Simulation summary

monoclinic Lu2Si2O7 (lutetium pyrosilicate) (C2/m, no. 12) by r2SCAN meta-GGA => minimum optical phonon frequency ω_min at the Γ point (imaginary modes negative) 90.82 cm⁻¹, average lattice thermal conductivity at 300 K 9.969 W/m·K, mean phonon thermal conductivity κ_ph at 300 K, excluding phonon-isotope scattering 9.981 W/m·K [lab value: thermal conductivity = 8.7 W/(m K) (polycrystal, 295 K, steady-state thermoreflectance)]
monoclinic indium gold iodide (InAuI2) (C2/m, no. 12), -1% [100] uniaxial strain by HSE06 hybrid DFT => calculated direct gap E_g,dir 1.981 eV, elastic strain energy 0.029 meV/atom, axial stress under uniaxial loading (tensile positive) -0.024 GPa
ScNi2Si2 (I4/mmm) by GGA-PBEsol => minimum optical phonon frequency ω_min at the Γ point (imaginary modes negative) 173.4 cm⁻¹
monoclinic sodium copper hafnium telluride (Na2Cu2HfTe4) (C2/m, no. 12) by r2SCAN+D3(BJ)-ATM => ΔH_f -0.74 eV/atom